{"compound": "Cs₂Rh₂NiS₄", "space_group": "Fmmm", "method": "HSE03", "largest local spin magnetic moment μ_spin [Bohr magnetons]": 0.710}
{"compound": "KFeF3", "space_group": "Pm-3m", "system": "O substituting for F, 16.7% O", "method": "DFT (PBEsol)", "remark": "doubtful: the result may have an error that comes from the set-up or the analysis", "largest local spin magnetic moment μ_spin [Bohr magnetons]": 3.557}
{"compound": "Na₂HSI", "space_group": "P-1", "system": "Bi at the S position (Bi_S), 1 out of 6", "method": "r2SCAN meta-GGA", "remark": "doubtful: the result may have an error that comes from the set-up or the analysis", "largest local spin magnetic moment μ_spin [Bohr magnetons]": 0.056}
{"compound": "Ba₂CoSi₂O₇", "space_group": "C2/c", "method": "AM05", "largest local spin magnetic moment μ_spin [Bohr magnetons]": 2.574}
{"compound": "EuCl2", "space_group": "Pnma", "system": "(010) surface, 8.8 Å film", "method": "HSE06 hybrid DFT", "largest local spin magnetic moment μ_spin [Bohr magnetons]": 6.931}
{"compound": "BaSr3S4", "space_group": "Cmmm", "system": "P substituting for S (next to 1 Ba and 5 Sr), 1 in 16", "method": "r2SCAN meta-GGA", "remark": "doubtful: two programs disagree under PBEsol", "largest local spin magnetic moment μ_spin [Bohr magnetons]": 0.669}
{"compound": "Cu₃As₂O₈", "space_group": "P-1", "method": "r2SCAN+rVV10", "remark": "not the ground state", "largest local spin magnetic moment μ_spin [Bohr magnetons]": 0.724}
{"compound": "SrMnTeO₆", "space_group": "P312", "method": "r2SCAN meta-GGA", "largest local spin magnetic moment μ_spin [Bohr magnetons]": 2.638}
{"compound": "Li₃₅CoO₃₆", "space_group": "R-3m", "method": "r2SCAN meta-GGA", "largest local spin magnetic moment μ_spin [Bohr magnetons]": 1.919}
{"compound": "KMnF4", "space_group": "P21/c", "method": "r2SCAN meta-GGA", "largest local spin magnetic moment μ_spin [Bohr magnetons]": 3.416, "experiment": "ordered moment 2.83 μB (for Mn, 1.5 K, neutron powder diffraction)"}
{"compound": "blossite (copper pyrovanadate)", "system": "(010)-oriented surface, 5.1 Å slab", "method": "WC", "remark": "not the ground state", "largest local spin magnetic moment μ_spin [Bohr magnetons]": 0.505}
{"compound": "Ba₂IrMnO₆", "space_group": "Fm-3m", "system": "neutral vacancy on the Ir sublattice (V_Ir), supercell of 40 atoms", "method": "DFT (PBEsol)", "remark": "doubtful", "largest local spin magnetic moment μ_spin [Bohr magnetons]": 2.849}